Simulation summary

crystal & symmetry & system & theory & result & experimental value \\
\hline
CdSnO$_{2}$ & P4mm & - & rev-vdW-DF2 & unit-cell edge length a 3.974 Å; c lattice constant 4.410 Å; theoretical density 6.274 g/cm³; ⟨d$_{NN}$⟩ 2.224 Å & - \\
MnTiPSb & P3m1 & at 2 GPa & DFT (PBEsol) & unit-cell edge length a 3.447 Å; c lattice constant 6.343 Å; theoretical density 6.503 g/cm³; ⟨d$_{NN}$⟩ 2.438 Å; ⟨d$_{NN}$⟩ (Ti site, 3-fold coordination) 2.472 Å & - \\
SrMnGa$_{4}$O$_{8}$ & Imm2 & - & PBE+U & unit-cell edge length a 7.991 Å; b-axis lattice constant 9.130 Å; c lattice constant 5.139 Å & - \\
marcasite-type RuP2 & Pnnm & at 8 GPa & DFT (PBEsol) & unit-cell edge length a 5.065 Å; b-axis lattice constant 5.819 Å; c lattice constant 2.817 Å; theoretical density 6.520 g/cm³; ⟨d$_{NN}$⟩ 2.247 Å; minimum distance from Ru to its nearest neighbors 2.311 Å & RuP2 (Pnnm): a = 5.117, b = 5.891, c = 2.871 Å (diffraction, on the paper's own axes); RuP2 (loellingite, Pnnm) at ambient pressure: density 6.256 g/cm³ (298 K) \\